[DFT-r2SCAN] TiMg2SiO6 (No. 146), neutral vacant titanium site, 40-atom simulation cell: mean outward shift of the defect site's first shell of neighbours = 0.171 Å, largest shift of a host atom = 0.316 Å
[DFT-PBEsol] 2H-copper indium oxide: volume = 13.7 Å³ per atom; vs lab value: CuInO2 (R-3m): volume = 13.60 Å³/atom (diffraction)
[PET-OMat-S (machine-learned potential)] pyrite-type zinc diselenide, (110) facet, 4.4 Å thick film: surface energy = 0.18 J/m²
[DFT-r2SCAN] BiSbSe2Te, phosphorus substituting for tellurium in a sheet, site fraction 1/7 (remark: doubtful): net spin moment of the cell = 0.500 μB, largest spin moment on one atom = 0.036 μB
[DFT-PBEsol] LuRbF4 (No. 166), strontium substituting for rubidium, site fraction 1/4: lattice constant a = 3.924 Å, lattice constant c = 21.05 Å, mean distance from the doped site to its 6 nearest neighbours = 2.456 Å, change in volume per atom = -1.576 %
[optB88-vdW] C54 titanium digermanide (No. 70), (100) facet, 5.0 Å thick film (remark: doubtful: it includes the strain energy of another functional's geometry): surface energy = 1.41 J/m²
[DFT-PBEsol] Co4ScSm (No. 216) (remark: doubtful): density of states within about 0.4 eV of the Fermi level = 1.939 states/eV per atom, spin polarisation near the Fermi level = 73.17 %, largest spin moment on one atom = 5.418 μB
[DFT-PBE] TaAsO5 (No. 129), neutral vacant tantalum site, 28-atom simulation cell: net spin moment of the cell = 5 μB, largest spin moment on one atom = 1.261 μB